Computed values

crystal & space group & system & theory & remark & result & expt. \\
\hline
face-centered cubic platinum & - & - & DFT-PBE & - & compression modulus 249 GPa & bulk modulus = 278.3 GPa (300 K) \\
BaYMn2O5 & P4/mmm & spins alternating (001) planes & DFT (LDA) & - & D(E) averaged from about 0.2 eV below to about 0.2 eV above E$_F$ 0.148 states/eV per atom; maximum spin magnetic moment on a single atom 3.612 μ_B & BaYMn2O5 (P4/nmm): ordered moment = 3.91 μB (for Mn, powder neutron diffraction) \\
NaLi2F3 & I4/mmm & +2% uniaxial strain along [001], other dimensions held & DFT-PBE & - & strain energy 0.760 meV/atom; uniaxial stress (tension positive) 1.841 GPa & - \\
VW3 & Cmmm & +1.6% biaxial strain in the (010) plane & DFT-PBEsol & - & volume per atom 15.3 Å³ per atom & - \\
tetragonal NiIrSr$_2$O$_6$ & I4/m & at 12 GPa & MACE-MPA-0 (machine-learned potential) & - & volume per atom 11.8 Å³ per atom & - \\
monoclinic Nb$_2$VHfN$_4$ & P2/m & - & DFT-PBEsol & - & average nearest-neighbor distance at the 6-coordinate V site 2.125 Å & - \\
trigonal ordered Si$_{0.5}$Ge$_{0.5}$ & P3m1 & - & GFN1-xTB (tight binding) & - & directionally averaged hole effective mass (harmonic mean) 0.185 mₑ & - \\
orthorhombic dicalcium cuprate & Immm & - & DFT (r2SCAN) & - & longest O–X distance (X = first-shell neighbor) 1.943 Å & - \\
tetragonal SnTiPb$_2$O$_6$ & P4/mmm & - & DFT-PBE & - & heat of formation -1.79 eV atom⁻¹ & - \\
rhombohedral ordered CoGe$_{0.25}$Si$_{0.75}$ & R3 & +1% uniaxial strain along [1-100] & GFN1-xTB (tight binding) & - & strain energy 0.686 meV/atom; uniaxial stress (tension positive) 1.840 GPa & - \\
cubic SnTiBa$_2$O$_6$ & Fm$\bar{3}$m & -2.4% biaxial strain in the (001) plane & DFT-PBEsol & without LO-TO splitting & ω$_{max}$(Γ) 805 cm-1 & - \\
Ca2CuO2Cl2 & I4/mmm & +1.2% biaxial strain in the (001) plane & PBE+D4 & - & D(E) averaged from about 0.2 eV below to about 0.2 eV above E$_F$ 0.133 states/eV per atom & - \\
rhombohedral NbTaCN & R$\bar{3}$m & R-3m order with 25% unlike pairs & DFT (LDA) & - & D(E) averaged from about 0.4 eV below to about 0.4 eV above E$_F$ 0.307 states/eV per atom & - \\
orthorhombic ordered HfSn$_{0.5}$Ge$_{0.5}$O$_4$ & Cmm2 & - & MACE-MPA-0 (machine-learned potential) & - & volume per atom 11.9 Å³ per atom & - \\
Ag2TaNbO6 & R3 & on the lattice of Na2TaNbO6 & PBE0@PBE & - & calculated energy band gap 4.56 eV & - \\
trigonal TaHf$_2$Sr$_3$O$_9$ & P$\bar{3}$m1 & - & SevenNet-0 (machine-learned potential) & - & compression modulus 159 GPa & - \\
tetragonal ReWO$_6$ & P4/mmm & - & PET-OMat-S (machine-learned potential) & - & isotropic shear modulus μ (Hill approximation) 134.7 GPa; Hill-averaged Young's modulus 337.1 GPa; C$_{11}$ 601.2 GPa; C$_{12}$ 41.64 GPa; C$_{13}$ 37.72 GPa; C$_{33}$ 597.9 GPa & - \\
SnGeC2 & Cm & +0.5% biaxial strain in the (001) plane & DFT-PBEsol & - & volume per atom 13.9 Å³ per atom & - \\
antifluorite rubidium selenide & - & - & DFT-PBEsol & - & mass density 3.295 g/cm^3; average distance from each atom to its closest neighbor 3.446 Å; a 7.957 Å; average nearest-neighbor distance at the 8-coordinate Se site 3.446 Å & density = 3.22 g/cm³ (cubic, 298 K), a = 8.01 Å (quoted from the D'Ans-Lax handbook) \\
hexagonal In$_2$Cd$_2$O$_5$ & P6$_3$/mmc & on the lattice of Mg2In2O5 & DFT-PBE & - & average distance from each atom to its closest neighbor 2.083 Å; average nearest-neighbor distance at the 4-coordinate Cd site 2.110 Å & - \\
tetragonal ordered Ba$_{0.5}$Sr$_{0.5}$ZrO$_3$ & P4/mmm & - & DFT-PBE & doubtful: it includes the strain energy of another functional's geometry & energy relative to the Amm2 ordering 2.236 meV/atom & - \\
rhombohedral AlBPSb & R3m & - & PET-OMAD-S (machine-learned potential) & without LO-TO splitting & ω$_{max}$(Γ) 669 cm-1 & - \\
orthorhombic Sn$_2$Zn$_3$Ni$_3$ & Pmm2 & +2% uniaxial strain along [001] & DFT-PBE & - & volume per atom 15.2 Å³ per atom & - \\
WMoS2Te2 & - & sheet, +3% biaxial strain in its plane & DFT (r2SCAN) & - & directionally averaged hole effective mass (harmonic mean) 3.274 mₑ; strain energy 22.32 meV/atom; mean in-plane stress (σ$_{xx}$ + σ$_{yy}$)/2 (negative in compression) 3.539 N/m & - \\
cubic MnNaCsH$_6$ & F$\bar{4}$3m & - & DFT-PBEsol & - & magnetic moment 0.33 μ_B/atom & - \\
Al3B5N8 & Cm & +2% uniaxial strain along [100], other dimensions held & DFT-PBEsol & - & CBM effective mass 0.42 mₑ & - \\
tetragonal ordered Hf$_{0.5}$Zr$_{0.5}$O$_2$ & P$\bar{4}$m2 & - & DFT-PBEsol & - & lowest zone-centre optic mode frequency (negative when imaginary) 98.35 cm-1; average high-frequency dielectric constant 5.365 & - \\
orthorhombic VSi & Cmmm & - & PET-OMat-S (machine-learned potential) & - & volume per atom 13.0 Å³ per atom & - \\
SnGe4S2Se3 & R3m & +1% biaxial strain in the (10-10) plane & DFT (LDA) & - & strain energy 1.064 meV/atom; mean biaxial stress (tension positive) 0.887 GPa & - \\
CdZnSe2 & P3m1 & - & PBEsol+D3 & - & Debye temperature Θ$_D$ from the average sound velocity 198.7 K & - \\
PbTiO2Se & Pmm2 & - & vdW-DF-cx & - & calculated energy band gap 0.00 eV & - \\
tetragonal MoGeSi & I4mm & -1.5% biaxial strain in the (001) plane & DFT-PBEsol & - & volume per atom 13.7 Å³ per atom & - \\